Calculated properties

Task: estimate the GGA-PBEsol result for the (10-10) surface of CaMgCu [P-62m] (19.5 Å film).
Answer: calculated electronic band gap 0.0 eV

Q: What does optB88-vdW give for MoTi2ZrGe2 [P4mm, #99]?
A: The calculated electronic band gap is 0.0 eV.

Q: What does HSE06 hybrid DFT give for the (110) facet of CuBe [Pm-3m, #221] (9.4-Å-thick slab)?
A: The calculated electronic band gap is 0.0 eV.

Q: What does HSE06 hybrid DFT give for the (11-20) facet of GaHf4GeC2 [P-6m2, #187] (6.5-Å-thick slab)?
A: The calculated electronic band gap is 0.0 eV.

Q: What does GGA-PBEsol give for InCuZr [F-43m, #216]?
A: The calculated electronic band gap is 0.0 eV.

Task: estimate the HSE06 hybrid DFT result for the (001) surface of IrNi2 [I4/mmm] (15.4 Å film).
Answer: calculated electronic band gap 0.0 eV

Q: What does HSE06 hybrid DFT give for the (001) facet of rubidium metaphosphate [P21/c, #14] (12.0-Å-thick slab)?
A: The calculated electronic band gap is 6.5 eV.

Task: estimate the HISS result for the (100) surface of AlB2N2P [I-4m2] (5.9 Å film) (remark: doubtful: the cells may differ in a second way, such as a distortion that only some of them made, so their differences needn't come from the stated change).
Answer: calculated electronic band gap 2.1 eV

In the lab, Bi2Te3 (rhombohedral tetradymite, R-3m) shows a band gap of 0.14 eV (film, 10 layers, 300 K, ARPES).
Q: What does HISS give for a sheet of Bi2Te3 [R3m] (1 layer)?
A: The calculated electronic band gap is 1.5 eV.

Q: What does HSE06 hybrid DFT give for the (11-20) facet of SnCaTeO6 [P312, #149] (5.3-Å-thick slab)?
A: The calculated electronic band gap is 3.4 eV.

Task: estimate the HSE06 hybrid DFT result for the (100) facet of AuTaHf [P4/nmm, #129] (5.1-Å-thick slab).
Answer: calculated electronic band gap 0.0 eV

Q: What does HSE12s give for Al2B4SbPAs4 [Cm, #8]?
A: The calculated electronic band gap is 0.8 eV.

Task: estimate the rev-vdW-DF2 result for HgMg2O3 [C2/m, #12].
Answer: calculated electronic band gap 0.0 eV

Task: estimate the HSE03 result for PtRhGe2 [Pmn21, #31].
Answer: calculated electronic band gap 0.0 eV

As measured, bulk Cu3Sn (phase not stated) has a band gap of 0 eV (a metal, no gap).
Q: What does GGA-PBEsol give for the (11-20) surface of Cu3Sn [P63/mmc] (13.7 Å film)?
A: The calculated electronic band gap is 0.0 eV.

Experimentally, bulk CdS (hexagonal (greenockite)) has a band gap of 2.42 eV (direct).
Q: What does DFT-LDA give for the (100) surface of CdS [P42/mnm] (10.6 Å film)?
A: The calculated electronic band gap is 1.3 eV.

Q: What does HSE06 hybrid DFT give for Pb3MgTe2SSe [P1, #1]?
A: The calculated electronic band gap is 0.8 eV.

Q: What does r2SCAN meta-GGA give for a (100) surface slab of Sc3SiSe (about 15 Å thick, orientation given in the ordered crystal's axes, with gallium in place of the outermost scandium)?
A: The calculated electronic band gap is 0.0 eV.

Q: What does GGA-PBEsol give for the (101) facet of Zn4PtY5 [P4/mmm, #123] (3.5-Å-thick slab)?
A: The calculated electronic band gap is 0.0 eV.

Task: estimate the HSE03 result for a (100) surface slab of Y2Ge3N4O3 (about 8 Å thick, orientation given in the ordered crystal's axes, with arsenic in place of the outermost nitrogen).
Answer: calculated electronic band gap 0.9 eV

Task: estimate the HSE06 hybrid DFT result for the (001) facet of TaRhO4 [P2/c, #13] (7.7-Å-thick slab).
Answer: calculated electronic band gap 1.7 eV

Q: What does r2SCAN meta-GGA give for a (100) surface slab of Cu3Pd (about 7 Å thick, with cadmium in place of the outermost copper)?
A: The calculated electronic band gap is 0.0 eV.

Q: What does HSEsol give for AuInSb [P3m1]?
A: The calculated electronic band gap is 0.0 eV.

Q: What does r²SCAN+rVV10 give for Cr3TiC2N2 [C2/m, #12]?
A: The calculated electronic band gap is 0.0 eV.

Task: estimate the HSE06 hybrid DFT result for MnFe2GeN [I4/mcm, #140].
Answer: calculated electronic band gap 0.0 eV

Q: What does r2SCAN meta-GGA give for the (001) facet of Bi2GaIn6 [C2/m, #12] (7.9-Å-thick slab)?
A: The calculated electronic band gap is 0.0 eV.

Task: estimate the HSE06 hybrid DFT result for a (001) surface slab of PtIr (about 8 Å thick, with nickel in place of the outermost iridium).
Answer: calculated electronic band gap 0.0 eV

Task: estimate the HSE12s result for SnAg8 [I4/mmm, #139].
Answer: calculated electronic band gap 0.0 eV

Task: estimate the HSE06 hybrid DFT result for the (11-20) facet of AlV4MgC2 [P-6m2, #187] (7.3-Å-thick slab).
Answer: calculated electronic band gap 0.0 eV

Task: estimate the HSE06 hybrid DFT result for ordered Mg0.125Zn0.875Se0.125Te0.875 [Pmm2, #25].
Answer: calculated electronic band gap 2.2 eV

Q: What does DFT-LDA give for the (110) facet of CuPdZrMg [F-43m, #216] (13.6-Å-thick slab)?
A: The calculated electronic band gap is 0.0 eV.

Q: What does HSE06 hybrid DFT give for the (11-20) facet of NiAs-type scandium monotelluride (18.2-Å-thick slab)?
A: The calculated electronic band gap is 0.0 eV.